Ac2 Sn1 Zn1 in Fm-3m by PET-OMat-S (machine-learned potential) → Hill shear modulus 16.37 GPa, aggregate Young's modulus Y (VRH) 43.42 GPa, elastic stiffness constant C11 55.02 GPa, elastic stiffness constant C12 35.03 GPa, elastic stiffness constant C44 22.78 GPa, ν_VRH 0.326
ordered SnWSe2.5Te1.5 in P3m1 by MACE-MPA-0 (machine-learned potential) (remark: doubtful: it includes the strain energy of another functional's geometry) → formation enthalpy -0.14 eV/atom
Be2 Ga2 Ta1 V1 in P-6m2 by MS2 → calculated energy band gap 0.00 eV
CdI2-type RhTe2, +1.2% (0001) biaxial strain by DFT (PBEsol) → calculated energy band gap 0.00 eV; vs measured: unstrained RhTe2 (pyrite type, Pa-3): band gap = 0 eV (a metal, no gap)
Hf1 N2 Nb2 W1 in P4mm by PET-OMat-S (machine-learned potential) → bulk modulus 226 GPa
Mg3CdZn2O6 in Cm, +2.4% biaxial strain in the (001) plane by DFT (PBEsol) → V/N 12.7 Å3/atom
ordered In0.25Ga0.75Sb in I-42m, I-42m ordered phase by DFT (PBEsol) → formation enthalpy -0.10 eV/atom
I2 O1 Sr2 in Cmmm by DFT (PBE) → V/N 31.9 Å3/atom; vs measured: I2 O1 Sr2 (Ibam): volume = 31.09 Å³/atom (173 K, diffraction)
TiCrN2 in Pmm2 by DFT (PBEsol) → min. optical phonon freq. at Γ (imag. as negative) 283.6 1/cm
Cs1 Nb1 O3 in Amm2 by AM05 (remark: doubtful: it includes the strain energy of another functional's geometry) → formation enthalpy -2.36 eV/atom
α-K2CO3 in P6_3/mmc, -3% strain applied along the [0001] axis by SevenNet-0+D3(BJ) (machine-learned potential) → V/N 16.2 Å3/atom; vs measured: unstrained K2CO3 (P21/c): volume = 15.66 Å³/atom (diffraction)
ordered CsAg2Cl2I0.5Br0.5 in Pm, -2.4% [001] uniaxial strain, lateral dimensions fixed by DFT (PBEsol) → E(ε) − E(0) 0.472 meV per atom, uniaxial stress (tension positive) -0.215 GPa
O8 Ta1 Ti3 in C222 by DFT (PBE) → largest local spin magnetic moment μ_spin 0.127 μ_B
CrMoCSi in R3m by DFT (PBEsol) (remark: without LO-TO splitting) → top zone-centre optical mode 677 1/cm
rock salt InN, same cell size and shape as ZrN by PET-OMat-S (machine-learned potential) (remark: without LO-TO splitting) → top zone-centre optical mode 325 1/cm; vs measured: InN (F-43m): highest zone-centre phonon = 457 cm⁻¹ (film, Raman scattering)
Li2 Pb1 Se4 Si1 in Pmm2, at a pressure of 2 GPa by DFT (PBE) → density of states within about 0.2 eV of the Fermi energy 0.260 states/eV per atom